{"compound": "BaNaOH", "space_group": "P4/nmm", "method": "revTPSS", "remark": "doubtful", "hole mass (harmonic mean over directions) [m_e]": 1.615}
{"compound": "AgMoFr2I6", "space_group": "Fm-3m", "method": "DFT-PBEsol", "bulk modulus [GPa]": 26}
{"compound": "InPd2F8", "space_group": "C2/m", "method": "DFT-HSE06", "bulk modulus [GPa]": 40}
{"compound": "CdV2Te4", "space_group": "C2/m", "system": "on the lattice of MgV2Te4", "method": "DFT-r2SCAN", "remark": "without LO-TO splitting", "highest zone-center phonon [cm⁻¹]": 250}
{"compound": "ordered In0.25Al0.75Sb", "space_group": "I-42m", "method": "DFT (LDA)", "volume [Å³ per atom]": 30}
{"compound": "CuBeSb", "space_group": "R-3m", "method": "DFT-HSE06", "theoretical band gap [eV]": 0.0}
{"compound": "perovskite RuYO3", "system": "ε_biax = +2.4% in the (010) plane", "measured": "unstrained RuYO3 (Pnma): ordered moment 0.33 μB (for Ru, 1.7 K, neutron powder diffraction)", "method": "DFT-HSE06", "largest spin moment on one atom [μB]": 0.699, "energy relative to the unstrained cell [meV/atom]": 15.53, "mean in-plane stress, positive in tension [GPa]": 8.940}
{"compound": "EuB2", "space_group": "I4/mmm", "system": "on the lattice of EuC2", "method": "DFT-PBEsol", "density of states within about 0.2 eV of the Fermi level [states/eV per atom]": 1.287, "mean Fermi velocity [10⁵ m/s]": 2.206, "spin polarisation near the Fermi level [%]": 59.94, "largest spin moment on one atom [μB]": 6.277}